compound & space group & system & theory & onset of strong absorption (10 per μm) [eV] & reflectance at 589 nm [%] & refractive index at 589 nm & extinction coefficient at 589 nm & refractive index at 193 nm & extinction coefficient at 193 nm & measured \\
\hline
trigonal Hf2S4Se2Sn & P3m1 & +1.5% (0001) biaxial strain & rev-vdW-DF2 & 1.765 & 39.69 & 4.074 & 1.130 & 1.852 & 2.438 & - \\
monoclinic La2O7Si2 & C2/m & 10 GPa & HSE06 & 7.359 & 7.863 & 1.779 & 0.000 & 2.058 & 0.001 & La2O7Si2 (phase not stated) at ambient pressure: refractive index 1.752 (at 589 nm, least principal value) \\
TlIF6 & R-3m & on the lattice of CsIF6 & PBEsol & 3.783 & 8.673 & 1.835 & 0.000 & 1.996 & 0.773 & - \\
orthorhombic Cd2SSe & Pmc21 & - & PBEsol & 2.628 & 22.66 & 2.770 & 0.339 & 2.229 & 2.005 & Cd2SSe (alloy, P63mc): refractive index 2.35 (film, transmission) \\
orthorhombic SeTeZr & I212121 & +1% uniaxial strain parallel to [010] & HSE06 & 2.342 & 25.99 & 3.077 & 0.089 & 1.442 & 1.290 & - \\
monoclinic C2O4Pt & P21/c & - & r2SCAN+rVV10 & 1.880 & 22.24 & 2.433 & 0.855 & 2.085 & 0.882 & - \\
monoclinic O5SeSn & C2/c & - & BEEF-vdW & 3.567 & 11.88 & 2.052 & 0.002 & 1.842 & 0.635 & - \\
Ni2In-type CaH2 & P63/mmc & relaxed from Cmcm & B3PW91 & 3.944 & 13.13 & 2.136 & 0.000 & 2.628 & 1.800 & - \\
rhombohedral Lu2Te3 & R-3m & - & LDA & 1.817 & 41.57 & 3.922 & 1.620 & 1.477 & 2.032 & - \\
orthorhombic AgS3SnTl & Cmcm & - & LDA & 1.508 & 44.50 & 4.522 & 1.448 & 1.367 & 1.786 & - \\
rhombohedral S & - & -0.75% (11-20) biaxial strain & rev-vdW-DF2 & 2.621 & 28.40 & 3.280 & 0.069 & 1.752 & 0.577 & unstrained S (Fddd): refractive index 2.038 (native sulphur) \\
cubic CsN2Nb & Fd-3m & - & r2SCAN0 & 3.710 & 17.40 & 2.431 & 0.000 & 1.746 & 0.679 & - \\
orthorhombic AlGa2InSb4 & Aem2 & - & r²SCAN & 1.678 & 43.55 & 4.403 & 1.417 & 0.758 & 2.256 & - \\
In4GaB2P7 & Imm2 & - & HSE06 & 2.729 & 31.12 & 3.518 & 0.128 & 1.874 & 3.000 & - \\
monoclinic Ca4HfO8Pt & P2/m & -4.5% (010) biaxial strain & HSE06 & 4.501 & 12.54 & 2.096 & 0.000 & 2.129 & 0.785 & - \\
orthorhombic GeNi3Si2Ti3 & Imm2 & - & HSE06 & 1.796 & 55.98 & 5.770 & 2.570 & 1.795 & 2.284 & - \\
hexagonal O2Si & P6322 & - & mBJ & 10.82 & 2.145 & 1.343 & 0.000 & 1.394 & 0.000 & O2Si (amorphous, fused quartz): refractive index 1.46 (visible) \\
2H-Te2W & P63/mmc & 3 GPa & HSE06 & 1.833 & 43.48 & 4.602 & 1.090 & 1.660 & 2.672 & - \\
cubic AgAsBaSr & F-43m & - & HLE17 & 0.884 & 28.29 & 2.755 & 1.126 & 1.005 & 1.224 & - \\
B20 RuGe & P213 & - & TASK & 0.404 & 49.71 & 4.894 & 2.047 & 2.671 & 2.544 & - \\
LiCa2AgCl6 & R3 & at 1.5 GPa & N12 & 5.309 & 9.081 & 1.863 & 0.000 & 2.484 & 0.533 & - \\
hexagonal AuCN & P6mm & - & HSE06+D3 & 3.299 & 13.43 & 2.157 & 0.000 & 1.679 & 0.779 & - \\
rhombohedral I2La2Pb & R-3m & +0.5% (001) biaxial strain & M05-2X & 3.052 & 22.24 & 2.785 & 0.000 & 2.563 & 1.524 & - \\
tetragonal BiBrO & P4/nmm & (001)-plane biaxial strain: -4.5%, cell clamped out of plane & r2SCAN+D3(BJ) & 4.059 & 20.89 & 2.683 & 0.000 & 2.329 & 2.161 & BiBrO (layered BiBrO, P4/nmm): refractive index 2.2 (nanostructure, at 1550 nm, in the basal plane, spectral ellipsometry) \\
cubic perovskite CdCsF3 & - & - & evGW0@r2SCAN & 8.614 & 3.910 & 1.493 & 0.000 & 1.588 & 0.000 & - \\
Cs5AuO2Te & P4/mmm & +0.75% uniaxial strain along [001] & SCAN+rVV10 & 2.637 & 13.34 & 2.151 & 0.014 & 1.423 & 0.996 & - \\
orthorhombic O2S & Aea2 & +0.8% uniaxial strain parallel to [100] & rev-vdW-DF2 & 3.400 & 9.314 & 1.879 & 0.000 & 1.649 & 0.017 & O2S (Aea2): refractive index 1.48 (film, at 670 nm, 85 K, two-angle laser interferometry) \\
Cu2BiSbS2Cl4 & Amm2 & - & HSE06 & 2.372 & 25.61 & 3.031 & 0.224 & 2.488 & 2.064 & - \\
trigonal BaPb2Te3 & P-3m1 & +0.5% (0001) biaxial strain & evGW0@PBEsol & 2.276 & 40.82 & 4.535 & 0.127 & 0.980 & 1.166 & - \\
monoclinic AlInS8W2 & Cm & - & HSE06 & 1.458 & 43.36 & 4.158 & 1.660 & 2.270 & 1.539 & - \\
cubic KNbO3 & Pm-3m & +3% [001] uniaxial strain, lateral dimensions fixed & DD-PBE0 & 3.436 & 17.33 & 2.426 & 0.000 & 1.085 & 1.643 & unstrained KNbO3 (Amm2): refractive index 2.3 \\
trigonal BiBrPo & P3m1 & +1% uniaxial strain parallel to [11-20] & r2SCAN+D3(BJ) & 1.879 & 41.80 & 4.515 & 0.782 & 0.664 & 1.248 & - \\